First-principles data

Calculations on Al3PAs2 (space group Pmm2) with GGA-PBEsol (remark: doubtful) yield a static dielectric constant κ of 11.

With r²SCAN, we obtain for CuLa2LiO2Se2 (space group #115) a static dielectric constant κ of 18.

With r²SCAN, we obtain for CaCdSn3O8 (space group Cm) a static dielectric constant κ of 10.

With GGA-PBEsol, we obtain for YAlO3 (yttrium orthoaluminate) (space group #11) a static dielectric constant κ of 9. Measurements on YAlO3 (phase not stated) find a static permittivity of 16 (77 K, at 10 GHz).

With GGA-PBEsol, we obtain for Li3SbSe2S2 (space group Fmm2) a static dielectric constant κ of 8.

With GGA-PBEsol, we obtain for In2BaTeSe3 (space group #5) (biaxially strained by -3% in the (100) plane) a static dielectric constant κ of 13.

With r²SCAN, we obtain for Th4N4Br3Cl (space group I4mm) a static dielectric constant κ of 22.

Calculations on ordered ZnS0.25Se0.75 (space group #121) with GGA-PBEsol yield a static dielectric constant κ of 10.

Calculations on Ba2CuO2F (space group R-3m) (-1% biaxial strain in the (0001) plane) with r2SCAN+D3(BJ)-ATM yield a static dielectric constant κ of 11.

Calculations on MgP2 (space group #98) with GGA-PBEsol (remark: doubtful) yield a static dielectric constant κ of 13.

With r²SCAN, we obtain for ordered Mg0.5Cd0.25Zn0.25Se (space group #8) a static dielectric constant κ of 8.

With r²SCAN, we obtain for chalcopyrite copper aluminium diselenide (biaxially strained by +2% in the (100) plane, cell otherwise fixed) (remark: doubtful) a static dielectric constant κ of 9. Experimentally, unstrained CuAlSe2 (I-42d) has a static permittivity of 8.28 (in the basal plane, polarised infrared reflectivity).